Within r²SCAN, Zn2CdSeTe2 (Imm2, no. 44) is found to have a volume of 28.6 Å³ per atom.

ordered Mg0.5Cd0.5RhN (P4/mmm, no. 123) was studied in r²SCAN, where its volume equals 13.6 Å³ per atom.

Pb2SnSTe2 (P3m1) (+0.8% biaxial strain in the (0001) plane) was studied in GGA-PBEsol, where its volume equals 30.1 Å³ per atom.

Within r²SCAN, MgPb2S2Se (P-3m1, no. 164) is found to have a volume of 24.5 Å³ per atom.

Cs2SF4Cl2 (I4/m, no. 87) was studied in HSE03, where its volume equals 28.3 Å³ per atom.

Within revTPSS, ordered AlSb0.75As0.25 (P-43m, no. 215) is found to have a volume of 27.8 Å³ per atom.

In experiments on MgS (Fm-3m) at ambient pressure, the volume is 17.61 Å³/atom (diffraction). MgS (P42/mnm) (at 2 GPa) was studied in GGA-PBEsol, where its volume equals 22.6 Å³ per atom.

Within r²SCAN, In3GaAlN5 (R3m) (+3% biaxial strain in the (10-10) plane) is found to have a volume of 14.2 Å³ per atom.

the cadmium mercury telluride Cd2HgTe3 (Imm2, no. 44) was studied in GGA-PBEsol, where its volume equals 34.3 Å³ per atom.

Within GGA-PBEsol, the barium cadmium indium oxide Ba2CdIn2O6 (C2/m, no. 12) is found to have a volume of 17.4 Å³ per atom.

the zinc tin chloride ZnSnCl6 (R-3, no. 148) was studied in PET-MAD-S 1.6+D3(BJ) (machine-learned potential), where its volume equals 22.4 Å³ per atom.

MnPd5P (P4/mmm) was studied in HSE12, where its volume equals 15.0 Å³ per atom.

the barium strontium oxide BaSr2O3 (P-3m1, no. 164) was studied in PET-OMat-S (machine-learned potential), where its volume equals 19.0 Å³ per atom.

GeSb2Se2Te2 (R-3m, no. 166) (biaxially strained by +2% in the (10-10) plane) was studied in r²SCAN, where its volume equals 28.0 Å³ per atom.

Within HSE06+D3, carbon subsulfide (C3S2) (Cmce, no. 64) (at p = 0.5 GPa) is found to have a volume of 21.6 Å³ per atom.

the strontium magnesium tin nitride SrMg3SnN4 (Cm, no. 8) (biaxially strained by +0.75% in the (001) plane) was studied in HSE, where its volume equals 14.2 Å³ per atom.